Calculated properties

| crystal | symmetry | system | functional | remark | result | experiment |
|---|---|---|---|---|---|---|
| SnCdK$_2$Cl$_6$ | R3 | with the lattice vectors of K$_2$CdSnBr$_6$ | r2SCAN+D3(BJ) | - | harmonic average of the effective mass of holes over crystal directions 1.268 m_0 | - |
| Cu$_3$GeS$_4$ | Pmn2$_1$ | - | r2SCAN | - | mean density of states in a window of roughly ±0.4 eV centred on E$_F$ 0.518 states/eV per atom | - |
| Co$_3$RuGeSi$_3$ | R3 | - | PBEsol | - | mean density of states in a window of roughly ±0.2 eV centred on E$_F$ 0.613 states/eV per atom; spin polarization near E$_F$ -39.98 %; largest atomic spin magnetic moment 0.272 μB | - |
| Nb$_3$TiS$_8$ | P$\bar{3}$m1 | under biaxial strain of -3% in the (0001) plane, other dimensions fixed | SOGGA11 | - | mean density of states in a window of roughly ±0.4 eV centred on E$_F$ 0.442 states/eV per atom | - |
| C$_{10}$H$_{14}$O$_4$Pt | P$\bar{1}$ | - | rVV10 | doubtful | conduction-band effective mass 2.80 m_0 | - |
| LiCuPdLa | R3m | - | r2SCAN+SOC | - | E$_f$ -0.40 eV atom⁻¹ | - |
| Al$_7$Cd | Fm$\bar{3}$m | - | LDA | doubtful | mean density of states in a window of roughly ±0.2 eV centred on E$_F$ 0.354 states/eV per atom | - |
| Ga$_7$N$_2$P$_5$ | I$\bar{4}$m2 | - | PET-OMat-S (machine-learned potential) | - | incompressibility 90 GPa | - |
| C$_8$H$_{20}$AsLiO$_4$ | C2/c | at a pressure of 3 GPa | LDA+SOC | - | largest atomic spin magnetic moment 0.699 μB; maximum absolute local orbital moment 0.013 μB | - |
| L12 FePd3 | Pm-3m | - | HSE06 | - | E$_f$ -0.35 eV atom⁻¹ | formation enthalpy -63.99 kJ/mol (high-temperature direct synthesis calorimetry) |
| ScTi2As | Cmcm | - | MACE-MPA-0 (machine-learned potential) | - | isotropic shear modulus μ (Hill approximation) 55.82 GPa; E$_{Hill}$ 144.2 GPa; isotropic Poisson ratio (VRH) 0.291; polycrystalline P-wave velocity 6.142 km/s; polycrystalline transverse sound velocity 3.332 km/s; θ$_D$ from the mean sound velocity 423.9 K | - |
| Ca2HfBiO6 | R3 | +2% uniaxial strain along [1-100] | MACE-MPA-0 (machine-learned potential) | - | mean atomic volume 14.5 Å³/atom | - |
| NiCu9 | Cm | -2% uniaxial strain along [001] | PBEsol | - | mean atomic volume 11.2 Å³/atom | - |
| Au$_2$Pd$_7$ | P$\bar{3}$1m | - | HSE12s | - | mean density of states in a window of roughly ±0.2 eV centred on E$_F$ 1.055 states/eV per atom | - |
| La2Pt3ZnSn4 | P-4m2 | +3% biaxial strain in the (001) plane, other dimensions held | r2SCAN | - | average nearest-neighbor distance ⟨d$_{NN}$⟩ 2.866 Å; shortest center-to-vertex distance in the Sn coordination polyhedron 2.665 Å; distance from tin to the furthest atom in its first coordination sphere 2.759 Å | - |
| ZrHgCu$_2$S$_2$Te$_2$ | C2 | -2.25% uniaxial deformation along [001] | r2SCAN | - | strain energy E$_s$ 1.145 meV per atom; axial stress under uniaxial loading (tensile positive) -0.611 GPa | - |
| In$_3$Cu$_2$Ti$_3$ | P$\bar{6}$2m | +1.6% (0001) biaxial strain | rVV10 | - | net magnetization 0.00 μB/atom | - |
| CdSb$_2$ | P$\bar{3}$m1 | - | LDA | doubtful: it includes the strain energy of another functional's geometry | E$_f$ 0.09 eV atom⁻¹ | - |
| Ag$_5$PO$_4$F$_2$ | Amm2 | +1.5% uniaxial deformation along [100] | HSE06 | - | distance from fluorine to the furthest atom in its first coordination sphere 2.640 Å; mean lateral strain ε$_{lat}$ -0.694 % | - |
| BiIn | P$\bar{6}$m2 | +1% uniaxial deformation along [0001] | r2SCAN | doubtful | distance from indium to the furthest atom in its first coordination sphere 3.584 Å | - |
| MoScBa$_2$O$_6$ | Fm$\bar{3}$m | - | vdW-DF-cx | - | mean density of states in a window of roughly ±0.2 eV centred on E$_F$ 0.293 states/eV per atom | - |
| Al$_3$GaAs$_4$ | R3m | -2% (0001) biaxial strain | GFN1-xTB (tight binding) | - | strain energy E$_s$ 7.528 meV per atom; average in-plane stress (σ$_{xx}$ + σ$_{yy}$)/2 (tensile > 0) -2.786 GPa | - |
| Cu$_9$Pd$_2$Pt | I4/mmm | ordered, space group I4/mmm, 67% unlike pairs | MACE-MPA-0 (machine-learned potential) | - | mean atomic volume 12.9 Å³/atom | - |
| cubic Cu$_3$N | - | -1.6% (110) biaxial strain | WC | - | computed bandgap energy 0.00 eV | unstrained Cu3N (Pm-3m): band gap 1.75 eV |
| Mo$_2$O$_2$ICl$_7$ | P1 | +0.75% (100) biaxial strain | r2SCAN+rVV10 | - | strain energy E$_s$ 0.198 meV per atom; average in-plane stress (σ$_{xx}$ + σ$_{yy}$)/2 (tensile > 0) 0.314 GPa | - |
| ZnSb$_2$O$_6$ | C2 | with the lattice vectors of ZnV$_2$O$_6$ | HSE06 | doubtful: the cells may differ in a second way, such as a distortion that only some of them made, so their differences needn't come from the stated change | computed smallest direct gap 2.668 eV; median optical transition energy 8.481 eV | unstrained ZnSb2O6 (tri-rutile, P42/mnm): band gap 3.38 eV (single crystal, optical absorption) |
| Co$_2$VW$_2$Si$_4$ | P3m1 | - | optB86b-vdW | doubtful: it includes the strain energy of another functional's geometry | E$_f$ -0.08 eV atom⁻¹ | - |
| MnV$_5$Si$_2$ | P$\bar{4}$m2 | +1.5% strain along [001], no Poisson relaxation | PBEsol | - | mean density of states in a window of roughly ±0.2 eV centred on E$_F$ 0.706 states/eV per atom; strain energy E$_s$ 3.734 meV per atom; axial stress under uniaxial loading (tensile positive) 6.518 GPa | - |
| VMnLi$_4$As$_3$O$_{12}$ | P1 | - | PBEsol | without LO-TO splitting | highest Γ-point phonon frequency 868 cm-1 | - |
| Pb2RuBiO6 | Fm-3m | - | MVS | - | net magnetization 0.30 μB/atom | - |
| NiIrFeV | Pmmm | -0.5% (001) biaxial strain | r2SCAN | doubtful | mean density of states in a window of roughly ±0.2 eV centred on E$_F$ 0.484 states/eV per atom; ⟨v$_F$⟩ 3.798 10⁵ m/s; spin polarization near E$_F$ -63.93 %; largest atomic spin magnetic moment 2.770 μB; strain energy E$_s$ 0.624 meV per atom; average in-plane stress (σ$_{xx}$ + σ$_{yy}$)/2 (tensile > 0) -1.580 GPa | - |
| Cr$_5$B$_3$ | I4/mcm | +0.75% (001) biaxial strain | r2SCAN | - | perpendicular strain ε$_⊥$ along the (001) normal -0.464 % | - |